DFT results

MACE-MPA-0 (machine-learned potential) gives NiFe (Pmmm) a mean atomic volume of 11.4 Å³/atom. When NiFe (P4/mmm) is measured, the volume is 11.49 Å³/atom (diffraction).
SevenNet-l3i5 (machine-learned potential) gives SrLaPd4As4 (C2/m) a mean atomic volume of 20.2 Å³/atom.
Stillinger-Weber (force field) predicts that HgZnSeTe (P3m1) has a mean atomic volume of 28.2 Å³/atom.
GGA-PBEsol gives SrHfCO (R3m) a mean atomic volume of 14.6 Å³/atom.
DFT-LDA gives CuAu-I-type Ga2SbAs (+0.8% (110) biaxial strain) a mean atomic volume of 25.4 Å³/atom.
optB88-vdW gives WSe3 (P4/ncc) (-0.5% (001) biaxial strain) a mean atomic volume of 29.6 Å³/atom.
rigid-ion Morse (force field) predicts that GeO2 (R32) has a mean atomic volume of 20.3 Å³/atom. In the lab, GeO2 (P42/mnm) shows a volume of 9.20 Å³/atom (diffraction).
GGA-PBEsol predicts that Sc2InGaO6 (Cm) has a mean atomic volume of 12.6 Å³/atom.
MACE-MPA-0 (machine-learned potential) gives GaSc2N3 (P3m1) a mean atomic volume of 13.5 Å³/atom.
GGA-PBE predicts that fcc Pd has a mean atomic volume of 15.2 Å³/atom. Measurements on Pd (Fm-3m) find a volume of 14.71 Å³/atom (diffraction).
PET-MAD-S 1.6 (machine-learned potential) gives Si2GeSn (P-4m2) (-1% biaxial strain in the (110) plane) a mean atomic volume of 24.1 Å³/atom.
GGA-PBE predicts that Co2Si-type Ni2Ge (+0.75% (010) biaxial strain) has a mean atomic volume of 12.1 Å³/atom.
PET-MAD-S 1.6 (machine-learned potential) gives Y2PF3 (Cmmm) (external pressure of 6 GPa) a mean atomic volume of 22.0 Å³/atom.
WC predicts that TlBiSe2 (R-3m) has a mean atomic volume of 28.7 Å³/atom.
GGA-PBEsol predicts that NaSn2 (I4/mmm) has a mean atomic volume of 26.9 Å³/atom. Measurements on NaSn2 (C2/m) find a volume of 28.91 Å³/atom (150 K, diffraction).
PBE+D3 gives Al2PSb (P-4m2) a mean atomic volume of 24.7 Å³/atom.
SCAN gives Hf4CN3 (Pm-3m) a mean atomic volume of 11.6 Å³/atom.
GGA-PBEsol predicts that CaSc2Sn2 (P4mm) has a mean atomic volume of 33.9 Å³/atom.
PBE+U gives Gd4Ni2Sn5 (C2/m) a mean atomic volume of 24.1 Å³/atom.
DFT-LDA gives Sr2MgWO6 (I4/m) (-0.5% uniaxial strain along [001]) a mean atomic volume of 11.9 Å³/atom.
GGA-PBEsol gives InGaPSb (Pmm2) a mean atomic volume of 26.8 Å³/atom.
DFT-LDA gives cubic perovskite CaTiO3 (external pressure of 6 GPa) a mean atomic volume of 10.8 Å³/atom. Experimentally, CaTiO3 (Pnma) at ambient pressure has a volume of 11.18 Å³/atom (298 K, diffraction).
DFT-LDA predicts that Sn3GeSe8 (C2/m) has a mean atomic volume of 23.9 Å³/atom.
SevenNet-0 (machine-learned potential) gives Y3AlN4 (R-3m) a mean atomic volume of 13.2 Å³/atom.
PET-MAD-S 1.6 (machine-learned potential) predicts that Zn2SSe (P-4m2) (-1.5% (100) biaxial strain) has a mean atomic volume of 20.7 Å³/atom.
GGA-PBE gives In2GaN3 (Cm) (under uniaxial strain of -2.4% in the [001] direction) a mean atomic volume of 14.4 Å³/atom.
PBE+D3(BJ) predicts that Sb2TeSe (P3m1) has a mean atomic volume of 28.8 Å³/atom.
SCAN predicts that KF (Fm-3m) has a mean atomic volume of 18.4 Å³/atom. Experiment gives it a volume of 19.11 Å³/atom (diffraction).
GGA-PBEsol predicts that AuAg12In3 (Pmmm) (+0.8% uniaxial strain along [010]) has a mean atomic volume of 17.5 Å³/atom.
MACE-MPA-0 (machine-learned potential) gives HfCoNiSi2 (I-4m2) (under uniaxial strain of +1.5% in the [001] direction) a mean atomic volume of 13.6 Å³/atom.
PET-MAD-S 1.6 (machine-learned potential) predicts that PbHgSTe (P4/mmm) has a mean atomic volume of 28.2 Å³/atom.
PET-OMat-S (machine-learned potential) gives Ni2InSb (P21) (remark: doubtful: it relaxed to a cell whose proportions differ from the given one's by over 8%) a mean atomic volume of 16.8 Å³/atom.